At the r²SCAN+rVV10 level, orthorhombic Si2TiZr in Pmn2_1 shows a calculated bandgap energy of 0.0 eV.
According to PBE, trigonal Co2NiSi6 in P-3m1 has a density of states N(E) averaged over approximately EF ± 0.2 eV of 0.236 states/eV per atom.
According to PBEsol, tetragonal NbO8ScSi2 in I-4m2 ((110) plane strained biaxially by -3.6%, remaining dimensions unchanged) has a calculated direct band gap of 3.473 eV.
At the PBE+U level, rhombohedral Cs2CuF12Mn3 in R-3m shows a magnetization M of 0.7 μ_B/atom.
According to PBEsol, tetragonal AlCuTi2 in P4/mmm has a density of 5.254 g cm⁻³, a mean nearest-neighbour distance of 2.699 Å, a cell length a of 2.791 Å, a lattice constant c of 7.558 Å and an avg. NN distance at the Al site (8 neighbors) of 2.794 Å.
At the PBEsol level, KCuVN2 in P-4m2 (+1% uniaxial strain along [110]) shows a mean atomic volume of 15 Å^3/atom.
According to PBE, trigonal Al2NP in P3m1 (-1.5% (10-10) biaxial strain) has a lattice constant c of 5.707 Å, a density of 2.743 g cm⁻³, a mean nearest-neighbour distance of 2.022 Å, a minimum distance from Al to its nearest neighbors of 1.895 Å, a maximum distance from Al to its first-shell neighbors of 2.089 Å and an out-of-plane strain ε⊥ for the (10-10) orientation of 1.067 %.
At the PET-OMat-S (machine-learned potential) level, monoclinic LiNbO3 in Cc (under 12 GPa) shows a mean atomic volume of 10 Å^3/atom. Experiment gives LiNbO3 (R3c) at ambient pressure a volume of 10.61 Å³/atom (293 K, diffraction).
At the PBE+U level, tetragonal CoPb2S4Zn in P4/mmm (remark: doubtful) shows a largest on-site spin moment of 1.297 μ_B.
At the PET-OMat-S (machine-learned potential) level, tetragonal CaO6SrTa2 in I-42m (under 12 GPa) shows a mean atomic volume of 12 Å^3/atom.
At the r²SCAN+D3(BJ) level, monoclinic Br4Sn in P2_1/c (shear strain of +1.5% between the [010] and [001] directions) shows a mean nearest-neighbour distance of 2.455 Å, a minimum distance from Sn to its nearest neighbors of 2.452 Å and a maximum distance from Sn to its first-shell neighbors of 2.458 Å.
According to PBE, C15 Co2Ti has a density of states N(E) averaged over approximately EF ± 0.2 eV of 1.341 states/eV per atom.
At the r2SCAN level, orthorhombic GeK2Li2Se4 in Fddd shows a lowest q = 0 optical phonon frequency ν_opt (minus sign if imaginary) of 11.66 1/cm, an average high-frequency dielectric constant of 4.631 and a n_avg (long-wavelength limit, mean over directions) of 2.152.
At the r2SCAN level, orthorhombic Ge2IrPt in Pmn2_1 (+0.8% (001) biaxial strain) shows a density of states N(E) averaged over approximately EF ± 0.2 eV of 0.141 states/eV per atom, a strain energy of 1.872 meV atom⁻¹ and a mean in-plane stress σ∥ (positive = tensile) of 2.465 GPa.
At the PBEsol level, rock salt CZr (under 15 GPa) shows a mean atomic volume of 12 Å^3/atom. In experiments on CZr (Fm-3m) at ambient pressure, the volume is 12.98 Å³/atom (298 K, diffraction).
At the rigid-ion Morse (force field) level, rhombohedral MgNiO6Ti2 in R3 (+1% (0001) biaxial strain) shows a strain energy of 2.659 meV atom⁻¹ and a mean in-plane stress σ∥ (positive = tensile) of 4.011 GPa.